NbIr3 [Pm-3m] by LDA -> atomic volume 14.4 Å3/atom; vs observed: volume 14.72 Å³/atom (diffraction)
Na2HgSiTe4 [I-42m] by HSE06 -> atomic volume 35.6 Å3/atom
Hg$_6$S$_3$Se$_2$Te [P3m1, No. 156] by PBEsol (remark: doubtful: two programs disagree under PBEsol) -> atomic volume 27.9 Å3/atom
RbAlPH [P6$_3$mc, No. 186] by r²SCAN -> atomic volume 21.7 Å3/atom
Hg$_4$MgSeTe$_4$ [R3m, No. 160] by PBEsol -> atomic volume 33.1 Å3/atom
KBaHgAs [F$\bar{4}$3m, No. 216] by r²SCAN -> atomic volume 32.2 Å3/atom
MgVPd2 [P4/mmm] by mBEEF -> atomic volume 14.6 Å3/atom
beta′-molybdenum(VI) oxide, biaxial ε$_∥$ = -2%, (001) plane by r²SCAN -> atomic volume 13.0 Å3/atom; vs observed: unstrained MoO3 (P21/c): volume 13.34 Å³/atom (diffraction)
BeCdHg2Te4 [I-4] by GAM -> atomic volume 34.6 Å3/atom
wurtzite zinc sulphide [P6$_3$mc, No. 186], [1$\bar{1}$00] axis strained uniaxially by -4.5% by PBEsol -> atomic volume 18.8 Å3/atom; vs observed: unstrained ZnS (P63mc): volume 19.81 Å³/atom (diffraction)
carbon diselenide (CSe$_2$) [Cmce, No. 64], 6 GPa by LDA -> atomic volume 18.7 Å3/atom
Ir$_6$Zn$_3$ZrAl$_2$ [Immm, No. 71], biaxial ε$_∥$ = +0.75%, (100) plane by PET-OMat-S (machine-learned potential) -> atomic volume 14.7 Å3/atom
cubic BaFeO$_3$ [Pm$\bar{3}$m, No. 221], biaxial ε$_∥$ = -1.2%, (111) plane by LDA -> atomic volume 11.2 Å3/atom; vs observed: unstrained BaFeO3 (R3m): volume 13.08 Å³/atom (293 K, diffraction)
SrH$_2$PbO$_2$BrCl [Cm, No. 8] by MACE-MPA-0+D3(BJ) (machine-learned potential) -> atomic volume 18.5 Å3/atom
Pd2Si3 [P63/mmc] by PET-OMat-S (machine-learned potential) -> atomic volume 16.1 Å3/atom
LaInSiSn [Pmmm, No. 47] by r2SCAN+SOC -> atomic volume 24.9 Å3/atom
Mg$_2$CdO$_3$ [P$\bar{3}$m1, No. 164], 4 GPa by r2SCAN+rVV10 -> atomic volume 10.2 Å3/atom
Hg$_3$SSe$_2$ [P3m1, No. 156], 4 GPa by PET-OMat-S (machine-learned potential) -> atomic volume 27.4 Å3/atom
zinc oxide (ZnO) by MACE-MPA-0 (machine-learned potential) -> atomic volume 12.4 Å3/atom; vs observed: volume 11.80 Å³/atom (diffraction)
SrAl$_2$H$_2$ [P$\bar{3}$m1, No. 164] by PET-OMAD-S (machine-learned potential) -> atomic volume 16.0 Å3/atom; vs observed: volume 16.75 Å³/atom (diffraction)
FrLuO$_2$ [P6$_3$/mmc, No. 194] by HSE06 -> atomic volume 18.4 Å3/atom
HfTi$_2$InB [P4/mmm, No. 123] by r2SCAN+SOC -> atomic volume 17.2 Å3/atom
3R graphite (carbon) by SCAN+rVV10 -> atomic volume 8.7 Å3/atom; vs observed: volume 8.74 Å³/atom (diffraction)
GaAl$_3$N$_3$As [Pm, No. 6], [100] axis strained uniaxially by +0.8% by PET-OMat-S (machine-learned potential) -> atomic volume 13.5 Å3/atom
TiTa$_2$NbC$_2$ [Pm, No. 6] by HSE06 -> atomic volume 13.6 Å3/atom
CaCo$_2$Ge$_2$ [I4/mmm, No. 139] by r²SCAN -> atomic volume 15.9 Å3/atom
Zr$_2$InS [R3m, No. 160] by r²SCAN -> atomic volume 20.8 Å3/atom
yttrium fluoroselenide (YSeF) [Pnma, No. 62] by LDA -> atomic volume 20.6 Å3/atom; vs observed: volume 21.28 Å³/atom (diffraction)
Al6N5P [P31m] by LAK -> atomic volume 11.8 Å3/atom
Sb$_3$Ga$_2$PAs$_4$ [Imm2, No. 44] by r2SCAN+SOC -> atomic volume 27.3 Å3/atom
SrYAuSeTe$_2$ [Cmcm, No. 63] by r²SCAN -> atomic volume 28.7 Å3/atom
Ag$_2$CdHfS$_2$Te$_2$ [Fmm2, No. 42] by PBEsol -> atomic volume 27.5 Å3/atom